Computed values

With DFT-PBE, we obtain for Al₃As₂Ga₃N₄ (space group Amm2, #38) (at 10 GPa) a near-Fermi-level density of states (DOS, window half-width ≈ 0.4 eV) of 0.205 states/eV per atom.
Calculations on CuMg₇O₈ (space group P2/m, #10) with DFT-PBE yield a near-Fermi-level density of states (DOS, window half-width ≈ 0.4 eV) of 0.147 states/eV per atom, a spin polarization near EF of -84.09 % and a maximum site-projected spin moment of 0.596 Bohr magnetons.
With DFT-PBE, we obtain for Sb₂W (space group Fdd2, #43) (in the unit cell of CrSb₂) a near-Fermi-level density of states (DOS, window half-width ≈ 0.4 eV) of 0.662 states/eV per atom.
With PBE+D3(BJ), we obtain for S₅Se₃Sn₄ (space group P3m1, #156) a near-Fermi-level density of states (DOS, window half-width ≈ 0.4 eV) of 0.394 states/eV per atom.
Calculations on Al₃C₅Zr₃ (space group P6₃/mmc, #194) (+2% (0001) biaxial strain, out-of-plane dimension fixed) with DFT-PBEsol yield a near-Fermi-level density of states (DOS, window half-width ≈ 0.4 eV) of 0.100 states/eV per atom, a strain energy of 15.58 meV per atom and a ⟨σ∥⟩ (tension positive) of 9.931 GPa.
With DFT-PBEsol, we obtain for Ge₃Ti₅ (space group P6₃/mcm, #193) (-1.5% [0001] uniaxial strain) a near-Fermi-level density of states (DOS, window half-width ≈ 0.4 eV) of 0.700 states/eV per atom, a strain energy of 2.868 meV per atom and a uniaxial stress (+ tensile, − compressive) of -4.086 GPa.
Calculations on Ga₄GeTe₇ (space group P3̄m1, #164) with DFT (LDA) yield a near-Fermi-level density of states (DOS, window half-width ≈ 0.4 eV) of 0.447 states/eV per atom.
Calculations on C₃HfMoTa (space group P3̄m1, #164) (uniaxial ε_[112̄0] = -2.25%, ε⊥ = 0) with DFT-r2SCAN yield a near-Fermi-level density of states (DOS, window half-width ≈ 0.4 eV) of 0.324 states/eV per atom, a strain energy of 10.91 meV per atom and a uniaxial stress (+ tensile, − compressive) of -13.96 GPa.
Calculations on N₆Nb₄TiZr (space group C2, #5) with WC yield a near-Fermi-level density of states (DOS, window half-width ≈ 0.4 eV) of 0.382 states/eV per atom.
Calculations on MoPt₄RuSi₆ (space group Pm, #6) (shear strain of +2.25% between the [010] and [001] directions) with AM05 yield a near-Fermi-level density of states (DOS, window half-width ≈ 0.4 eV) of 0.290 states/eV per atom, a strain energy of 2.917 meV per atom and a σ_shear of 2.877 GPa.
Calculations on carborundum (space group P3m1, #156) with DFT-PBEsol yield a near-Fermi-level density of states (DOS, window half-width ≈ 0.4 eV) of 0.118 states/eV per atom.
Measurements on CoSb2O6 (P42/mnm) find an ordered moment of 3.3 μB (for Co, give or take 0.2, extrapolated to 0 K, by neutron diffraction). With DFT-PBEsol, we obtain for trirutile cobalt(II) antimonate a near-Fermi-level density of states (DOS, window half-width ≈ 0.4 eV) of 0.259 states/eV per atom, a spin polarization near EF of -85.50 % and a maximum site-projected spin moment of 2.584 Bohr magnetons.
With DFT-r2SCAN, we obtain for FeNiPt₂ (space group Cmmm, #65) a near-Fermi-level density of states (DOS, window half-width ≈ 0.4 eV) of 0.844 states/eV per atom and a maximum site-projected spin moment of 3.301 Bohr magnetons.
With rSCAN, we obtain for NbTi3O8 (space group P2/m) (+1% biaxial strain in the (010) plane) (remark: doubtful) a near-Fermi-level density of states (DOS, window half-width ≈ 0.4 eV) of 0.304 states/eV per atom.
With AM05, we obtain for CdSn3Te4 (space group Pm-3m) (remark: doubtful) a near-Fermi-level density of states (DOS, window half-width ≈ 0.4 eV) of 0.155 states/eV per atom.
Calculations on Mg14AlBi (space group P-6m2) with SCAN yield a near-Fermi-level density of states (DOS, window half-width ≈ 0.4 eV) of 0.395 states/eV per atom.
Calculations on Au₂S₄W (space group Ima2, #46) with rev-vdW-DF2 yield a near-Fermi-level density of states (DOS, window half-width ≈ 0.4 eV) of 0.469 states/eV per atom and a ΔE vs. P4̄2m order of 202.1 meV per atom.
Calculations on Co₃GaNbTa (space group P6̄m2, #187) (-2.4% [0001] uniaxial strain) with DFT-r2SCAN yield a near-Fermi-level density of states (DOS, window half-width ≈ 0.4 eV) of 1.145 states/eV per atom.
Calculations on lanthanum diantimonide (space group Cmce, #64) (+1.2% equibiaxial strain in (001)) with DFT-PBE (remark: doubtful) yield a near-Fermi-level density of states (DOS, window half-width ≈ 0.4 eV) of 0.403 states/eV per atom.
Calculations on Co₃Ta (space group R3̄m, #166) (at 10 GPa) with DFT-PBE yield a near-Fermi-level density of states (DOS, window half-width ≈ 0.4 eV) of 0.980 states/eV per atom.
With DFT (LDA), we obtain for Co₆Ge₃Si₃Zr (space group P6̄m2, #187) (remark: doubtful: the average over energy may be far from the value at the Fermi level itself, and can even change the other way) a near-Fermi-level density of states (DOS, window half-width ≈ 0.4 eV) of 0.704 states/eV per atom.
Calculations on Co3NiSi8 (space group Pmmm) (+4.5% uniaxial strain along [100]) with DFT-PBEsol yield a near-Fermi-level density of states (DOS, window half-width ≈ 0.4 eV) of 0.291 states/eV per atom.
Calculations on jacutingaite (HgPt₂Se₃) with DFT-PBE yield a near-Fermi-level density of states (DOS, window half-width ≈ 0.4 eV) of 0.196 states/eV per atom.
With DFT (LDA), we obtain for TaNbW2S8 (space group Pmm2) (+1.5% biaxial strain in the (010) plane) a near-Fermi-level density of states (DOS, window half-width ≈ 0.4 eV) of 0.413 states/eV per atom.